Calculated properties

Formula & Symmetry & Case & Functional & Remark & Result & experiment \\
\hline
tetragonal SiS2 & No. 122 & - & r²SCAN+D3(BJ) & - & computed lowest direct bandgap 3.521 eV & - \\
HfSnS4 & No. 164 & - & r²SCAN+D3(BJ) & - & average electron effective mass 0.47 m0 & - \\
AgCrSSe & No. 160 & pressurized to 6 GPa & PBE & - & mean atomic volume 19 Å³/atom & - \\
In5P4As & No. 160 & applied [0001]–[1-100] shear of +6.75% & PET-MAD-S 1.6 (machine-learned potential) & - & E_strain 9.117 meV/atom; shear stress component 1.669 GPa & - \\
SrMg2N2 & No. 99 & uniaxial [100] strain of -1.5%, laterally clamped & B3LYP & - & computed lowest direct bandgap 2.916 eV & - \\
InGaO3 & No. 194 & - & WC & - & mean atomic volume 12 Å³/atom & volume = 11.42 Å³/atom (diffraction) \\
CuAlCl2Br2 & No. 8 & uniaxial strain ∥ [010]: -1% & PBE+D3(BJ) & - & mean atomic volume 23 Å³/atom & - \\
WTi3Si2V2 & No. 6 & - & revTPSS & - & computed band gap 0.0 eV & - \\
TaZrGe2 & Cmmm & at 5 GPa & r2SCAN & - & N(E) within ~0.2 eV of EF 0.388 states/eV per atom; Fermi-surface average of vF 5.848 10⁵ m/s & - \\
ZrWSe5 & No. 107 & - & GFN1-xTB (tight binding) & - & mean atomic volume 40 Å³/atom & - \\
HfZrO4 & P-4m2 & +0.75% biaxial strain in the (001) plane & LDA & - & mean atomic volume 11 Å³/atom & - \\
WO2 & No. 14 & - & PBE & - & mean atomic volume 10 Å³/atom & volume = 11.09 Å³/atom (diffraction) \\
BaI2 & No. 164 & - & MACE-MPA-0+D3(BJ) (machine-learned potential) & - & ΔE (vs. Pnma phase) 98.77 meV/atom & - \\
YScGaN3 & No. 156 & - & PBEsol & - & computed band gap 0.7 eV & - \\
La3Ti2N3O4 & I-4m2 & -2% uniaxial strain along [110] & PBE & - & hole effective mass (harmonic mean over directions) 0.635 m0; E_strain 4.114 meV/atom; uniaxial stress (tension positive) -4.800 GPa & - \\
Si2GeSn & No. 156 & -3% (0001) biaxial strain & PET-OMAD-S (machine-learned potential) & without LO-TO splitting & highest phonon wavenumber at q = 0 (without LO–TO splitting) 387 cm-1 & - \\
B4Sb3P & No. 215 & - & r2SCAN & without LO-TO splitting & highest phonon wavenumber at q = 0 (without LO–TO splitting) 674 cm-1 & - \\
In2Al3P5 & Imm2 & - & PET-OMAD-S+D3(BJ) (machine-learned potential) & without LO-TO splitting & highest phonon wavenumber at q = 0 (without LO–TO splitting) 448 cm-1 & - \\
Li2TaNbO6 & No. 146 & pressurized to 6 GPa & PBEsol0 & - & computed lowest direct bandgap 5.918 eV & - \\
PbB2GeO6 & No. 148 & (0001)-plane biaxial strain: -1.5%, cell clamped out of plane & HSE06@PBE & - & computed lowest direct bandgap 5.775 eV & - \\
SrCaRu2O6 & No. 44 & uniaxial [100] strain of +1.5%, laterally clamped & SevenNet-l3i5 (machine-learned potential) & - & E_strain 1.948 meV/atom; uniaxial stress (tension positive) 3.371 GPa & - \\
SrAl2HfO6 & No. 155 & - & r2SCAN & - & mean atomic volume 10 Å³/atom & - \\
Ta5Nb2Ru7 & No. 123 & +1.5% (001) biaxial strain & PBEsol & - & cell length a 3.067 Å; lattice parameter c 23.44 Å; ρ 13.54 g/cm³; mean NN distance 2.699 Å; minimum first-shell coordination distance d_min of Ta 2.643 Å; longest Ta–neighbour distance in the first coordination sphere 3.369 Å & - \\
AlGe2TaO6 & Fm-3m & at 2 GPa & BLYP & - & computed band gap 2.1 eV & - \\